strontium copper neptunium oxide SrCuNpO5 (P-1) by DFT (r2SCAN) → volume 14.9 Å³/atom
barium strontium magnesium fluoride BaSrMgF6 (P-31c) by DFT (r2SCAN) → volume 17.6 Å³/atom
Cs3ScF6 (cesium hexafluoroscandate) (P21/c) by DFT (r2SCAN) → volume 22.1 Å³/atom
K2HfSe3 (C2/m) by r2SCAN+rVV10 → volume 27.8 Å³/atom
rhodium thallium tin sulfide Rh3TlSnS2 (R-3m) by DFT (r2SCAN) → volume 18.2 Å³/atom
intermetallic SrGaSn (P-6m2) by DFT (r2SCAN) → volume 28.6 Å³/atom; vs experiment: SrGaSn (P63/mmc): volume 27.91 Å³/atom (diffraction)
Sn2SbTe (I41/amd) by r2SCAN+rVV10 → volume 29.8 Å³/atom
K2Pb2US6 (C2/m) by r2SCAN+rVV10 → volume 29.1 Å³/atom
intermetallic Mn2TaGa (Fm-3m) by DFT (r2SCAN) → volume 14.6 Å³/atom
FrClF4 (C2/c) by DFT (r2SCAN) → volume 21.5 Å³/atom
Rb2LiYSb2 (Ibam) by r2SCAN+rVV10 → volume 36.6 Å³/atom
Sc2Zr (R32) by DFT (r2SCAN) → volume 24.2 Å³/atom